Q: What does vdW-DF2 give for α-tin?
A: The lattice constant a is 6.873 Å.
Measurements on it find a = 6.49 Å (α (grey, cubic)).

Task: estimate the MS2 result for LaVO4 (P21/c) (remark: without LO-TO splitting).
Answer: highest zone-center phonon 893 cm-1
As measured, it has a highest zone-centre phonon of 882 cm⁻¹ (single crystal, polarized Raman).

Task: estimate the OFR2 result for rhombohedral bismuth triiodide.
Answer: formation energy -0.48 eV/atom
In the lab, BiI3 (R-3) shows a formation enthalpy of -151 kJ/mol (298 K).

Q: What does BEEF-vdW give for cubic cadmium fluoride (remark: without LO-TO splitting)?
A: The highest zone-center phonon is 283 cm-1.
In experiments on CdF2 (Fm-3m), the highest zone-centre phonon is 315 cm⁻¹ (300 K, Raman scattering).

Q: What does DFT (PBEsol) give for LiGdF4 (I41/a)?
A: The isotropic shear modulus is 30.4 GPa, the isotropic Young's modulus is 81.1 GPa, the isotropic Poisson's ratio is 0.332, the elastic constant C11 is 113 GPa, the elastic constant C12 is 53.9 GPa and the elastic constant C13 is 62.1 GPa.

Task: estimate the r2SCAN+D4 result for tetragonal cadmium diphosphide.
Answer: lattice constant a 5.293 Å and lattice constant c 19.765 Å
In experiments on it, a = 5.28, c = 19.7 Å (tetragonal).

Task: estimate the PBE+D3 result for Ba3ZnSb2O9 (P63/mmc).
Answer: lattice constant a 5.873 Å and lattice constant c 14.565 Å
As measured, Ba3ZnSb2O9 (P63/mmc) has a = 5.857 Å (6-layer polytype, 295 K, powder X-ray diffraction).

Task: estimate the HSE06+D3 result for B2 cesium chloride.
Answer: electronic permittivity 2.76
In the lab, it shows an electronic permittivity of 2.63 (290 K).

Q: What does PBE0 give for chalcocyanite (copper sulfate)?
A: The static dielectric constant is 7.6.
In the lab, it shows a static permittivity of 10.3 (293 K, anhydrous).

Task: estimate the MACE-MPA-0 (a learned potential that was trained on PBE), at its own relaxed structure and not DFT's result for stibnite-type bismuth sulfide.
Answer: volume 26.4 Å³/atom
When Bi2S3 (Pnma) is measured, the volume is 25.35 Å³/atom (diffraction).

Q: What does MS2 give for NaH3Se2O6 (P21/c)?
A: The formation energy is -1.02 eV/atom.
In the lab, it shows a formation enthalpy of -1316.6 kJ/mol (single crystal, 298.15 K, solution/reaction calorimetry).

Q: What does HSEsol give for sodalite-type Ca4Al6WO16 (I-43m, No. 217)?
A: The calculated band gap is 5.53 eV.

Task: estimate the r2SCAN0 result for Ca2Ge (Pnma).
Answer: calculated band gap 1.53 eV

Q: What does B3LYP give for monoclinic zinc tungstate (ZnWO4) (P2/c, No. 13) (remark: the highest of several in any direction)?
A: The LO phonon at Γ is 902 cm⁻¹.

Task: estimate the vdW-DF2 result for filled skutterudite LaRu4P12.
Answer: elastic constant C33 232 GPa, elastic constant C44 89.0 GPa and elastic constant C66 89.0 GPa

Task: estimate the r2SCAN meta-GGA result for ZrW2O8 (P213).
Answer: formation energy -2.66 eV/atom